Shear modulus: calculated and measured

### wurtzite GaN (P63mc)
| source | value | notes |
|---|---|---|
| SevenNet-0+D3(BJ) (machine-learned potential) | 87.25 GPa | calculated |
| PBE | 104.1 GPa | calculated |
| HSE06 | 116 GPa | calculated |
| LDA | 111.4 GPa | calculated |
| optB86b-vdW | 105 GPa | calculated |
| PBE0 | 117 GPa | calculated |
| r2SCAN | 114 GPa | calculated |
| PW91 | 99.54 GPa | calculated |
| expt. | 118 GPa | - |
| expt. | 123 GPa | isotropic average of measured elastic constants |
| expt. | 121 GPa | wurtzite, single crystal, indentation |
| expt. | 120 GPa | isotropic average |

### cubic perovskite BaMoO3 (Pm-3m)
| source | value | notes |
|---|---|---|
| r2SCAN | 96 GPa | calculated |
| PBEsol+U | 96.13 GPa | calculated |
| HSE06 | 107.2 GPa | calculated |
| PBEsol | 97.43 GPa | calculated |
| LDA | 114.2 GPa | calculated |
| PBE | 88.54 GPa | calculated |
| PET-OMat-S (machine-learned potential) | 57.58 GPa | calculated |
| HSE12 | 109.1 GPa | calculated |
| expt. | 94 GPa | cubic perovskite |

### cuprite (Cu2O)
| source | value | notes |
|---|---|---|
| PET-OMAD-S (machine-learned potential) | 3.92 GPa | calculated |
| HSE06 | 11 GPa | calculated |
| r2SCAN+U+rVV10 | 4 GPa | calculated |
| rev-vdW-DF2 | 7.31 GPa | calculated |
| PBE | 8.06 GPa | calculated |
| LDA | 3.83 GPa | calculated |
| r2SCAN+D3(BJ) | 3.38 GPa | calculated |
| PBE+D3(BJ) | 4.89 GPa | calculated |
| expt. | 10.35 GPa | cuprite |
| expt. | 10.3 GPa | single crystal, ultrasonic |

### CaSO4·2H2O (C2/c)
| source | value | notes |
|---|---|---|
| r2SCAN+rVV10 | 19 GPa | calculated |
| expt. | 15.7 GPa | gypsum, 298 K, isotropic aggregate |
| expt. | 15.4 GPa | 295 K, Voigt-Reuss-Hill average of measured elastic constants |